| formula | symmetry | case | lab value | theory | remark | highest optical phonon frequency at Γ [1/cm] |
|---|---|---|---|---|---|---|
| ordered W₀.₅Mo₀.₅O₂ | No. 65 | under uniaxial strain of +0.75% in the [010] direction | - | PBE | without LO-TO splitting | 697 |
| WO3 | Pm-3m | +1.6% uniaxial strain along [001], other dimensions held | - | WC | without LO-TO splitting | 594 |
| CaLu₂FeO₆ | No. 148 | - | - | MACE-MPA-0 (machine-learned potential) | without LO-TO splitting | 530 |
| CoPtCu₂ | No. 47 | - | - | EAM (force field) | without LO-TO splitting | 282 |
| Nb3Sb | Pm-3n | -1.2% biaxial strain in the (001) plane | unstrained Nb3Sb (Pm-3n): highest zone-centre phonon 257 cm⁻¹ (single crystal, 283 K, Raman scattering) | CHGNet 0.3.0 (machine-learned potential) | without LO-TO splitting | 167 |
| HfRe₂ | No. 194 | +1.5% equibiaxial strain in (0001), other strain components zero | - | PBEsol | without LO-TO splitting | 235 |
| Al3PAs2 | Imm2 | - | - | GFN1-xTB (tight binding) | without LO-TO splitting | 404 |
| SnCdSSe | R3m | on the lattice of SnGeSSe | - | PBEsol | without LO-TO splitting | 195 |
| B2 RuAl | No. 221 | - | - | PET-OMat-S (machine-learned potential) | without LO-TO splitting | 305 |
| Sc₃InGa₂N₆ | No. 156 | -3.6% equibiaxial strain in (0001), other strain components zero | - | PBEsol | without LO-TO splitting | 719 |
| antiperovskite Sc₃SnC | - | - | - | PBE | without LO-TO splitting | 493 |
| Li₂CdMn₃O₈ | No. 166 | - | - | MACE-MPA-0 (machine-learned potential) | without LO-TO splitting | 605 |
| CeRu2Si2 | I4/mmm | - | - | SevenNet-0 (machine-learned potential) | without LO-TO splitting | 351 |
| rhombohedral WS₂ | - | strained +1.2% in shear between [11̄00] and [0001] | WS2 (P63/mmc): highest zone-centre phonon 438 cm⁻¹ (at 300 K, by infrared reflectance, on a pressed pellet) | GFN1-xTB (tight binding) | without LO-TO splitting | 445 |
| ZnCNi₃ | No. 221 | - | - | PBEsol | without LO-TO splitting | 644 |
| ordered Ga₀.₅Al₀.₅N | No. 156 | - | - | PBE | without LO-TO splitting | 684 |
| KNaGeF₆ | No. 216 | -1% (001) biaxial strain | - | PBEsol | without LO-TO splitting | 602 |
| GeSi₂ | No. 44 | +1.6% (001) biaxial strain | - | Tersoff (force field) | without LO-TO splitting | 501 |
| ordered Hg₀.₅Zn₀.₅S₀.₅Se₀.₅ | No. 160 | +3% (0001) biaxial strain | - | PBE | without LO-TO splitting | 247 |
| ordered W₀.₇₅Mo₀.₂₅O₃ | No. 25 | - | - | CHGNet 0.3.0 (machine-learned potential) | without LO-TO splitting | 1023 |
| rocksalt NiO | - | 20 GPa | NiO (Fm-3m): highest zone-centre phonon 399 cm⁻¹ (at room temperature, by infrared reflectivity, on a single crystal) | r²SCAN | doubtful; without LO-TO splitting | 482 |
| Y₃Sc₂BN₆ | No. 10 | - | - | PET-OMat-S (machine-learned potential) | without LO-TO splitting | 642 |
| willemite-II Si₃N₄ | - | strained +1.12% in shear between [001] and [110] | unstrained Si3N4 (P63/m): highest zone-centre phonon 1047 cm⁻¹ (Raman) | PBE | without LO-TO splitting | 908 |
| Sr2ZrHfO6 | I4/m | - | - | MACE-MPA-0 (machine-learned potential) | without LO-TO splitting | 775 |
| wurtzite BeTe | - | - | BeTe (F-43m): highest zone-centre phonon 461 cm⁻¹ (film, Raman scattering) | PBEsol | without LO-TO splitting | 510 |
| Cu₃N | No. 221 | -3.6% axial strain along [001] at fixed cross-section | Cu3N (cubic anti-ReO3, Pm-3m): highest zone-centre phonon 629.1 cm⁻¹ (film, FTIR reflectivity and transmissivity) | PBEsol | without LO-TO splitting | 832 |
| lonsdaleite Ge | - | under uniaxial strain of +3% in the [112̄0] direction | unstrained Ge (4-layer polytype, P63/mmc): highest zone-centre phonon 299 cm⁻¹ (powder, Raman) | PET-OMAD-S (machine-learned potential) | without LO-TO splitting | 278 |
| ZnSiN₂ | No. 160 | - | - | LDA | without LO-TO splitting | 1016 |
| cubic RbCdCl3 | Pm-3m | - | - | PBE | without LO-TO splitting | 222 |
| Zr₂Ge₂SeO | No. 99 | - | - | MACE-MPA-0 (machine-learned potential) | without LO-TO splitting | 304 |
| CoTiCu₂ | No. 47 | - | - | MACE-MPA-0 (machine-learned potential) | without LO-TO splitting | 250 |
| L10 NiFe | P4/mmm | - | - | SevenNet-0 (machine-learned potential) | without LO-TO splitting | 284 |